Simulation summary

Calculations on 4H hexagonal elemental silver (initial structure: P63/mmc) with EAM (force field) yield a volume of 17.2 Å³/atom. Experimentally, it has a volume of 18.04 Å³/atom (diffraction).

Calculations on HfSnSi$_2$O$_8$ [No. 119] (biaxial ε$_∥$ = -1%, (001) plane) with DFT (PBEsol) yield a volume of 10.6 Å³/atom.